DFT results

| Compound | Symmetry | Case | Method | Atomic volume [A^3/atom] | measured |
|---|---|---|---|---|---|
| Cd3Se2Te | Imm2 | - | DFT (LDA) | 28.9 | - |
| Ge₃Si₂C | P3m1, No. 156 | ε_biax = +2.4% in the (112̄0) plane | SG4 | 18.5 | - |
| Sr₃STe₂ | P3̄m1, No. 164 | - | DFT-r2SCAN | 34.1 | - |
| K₂Mg₂SbP | P2₁/m, No. 11 | (2,2) superlattice | AM05 | 28.6 | - |
| PtTe₂ (platinum ditelluride) | Pnnm, No. 58 | - | MACE-MPA-0 (machine-learned potential) | 26.5 | PtTe2 (P-3m1): volume = 24.43 Å³/atom (diffraction) |
| Hf2ZrSSe5 | Cm | - | optB88-vdW | 25.3 | - |
| Ti₂Pd₃ | C2/m, No. 12 | - | EAM (force field) | 16.3 | Ti2Pd3 (Cmcm): volume = 15.33 Å³/atom (diffraction) |
| Mg₂Hg₃Zn₃S₈ | P3m1, No. 156 | - | PET-OMAD-S+D3(BJ) (machine-learned potential) | 21.6 | - |